Task: estimate the DFT (r2SCAN) result for NiAs-type MnSe (biaxial ε∥ = +3%, (0001) plane).
Answer: largest spin moment on one atom 4.319 μB

Q: What does HSE06@PBE give for Cl₅O₄Re₂ (P1)?
A: The largest spin moment on one atom is 0.678 μB.

Task: estimate the DFT (PBE) result for Cr₂FeKO₈ (C2/m) (biaxial ε∥ = -2%, (001) plane).
Answer: largest spin moment on one atom 3.870 μB, energy relative to the unstrained cell 3.762 meV/atom and mean in-plane stress, positive in tension -1.681 GPa

Task: estimate the RPBE result for RbCoF3 (Pm-3m).
Answer: largest spin moment on one atom 2.577 μB
In the lab, RbCoF3 (phase not stated) shows an ordered moment of 3 μB (for Co, 4.2 K).

Q: What does rev-vdW-DF2 give for CrAlO2Cl2 (Pmm2)?
A: The largest spin moment on one atom is 2.808 μB.

Q: What does DFT (PBE) give for TmVO4 (I41/amd) (+2% uniaxial strain along [110])?
A: The largest spin moment on one atom is 1.852 μB, the energy relative to the unstrained cell is 1.049 meV/atom and the uniaxial stress, positive in tension is 1.354 GPa.

Q: What does PBE+U give for Eu3FeZn5 (R-3)?
A: The largest spin moment on one atom is 6.790 μB.

Task: estimate the SCAN result for NiPS₃ (C2/m) (biaxial ε∥ = -1%, (001) plane).
Answer: largest spin moment on one atom 1.363 μB
In experiments on unstrained NiPS3 (monoclinic layered honeycomb, C2/m), the ordered moment is 1.05 μB (for Ni, quoted from earlier experiment).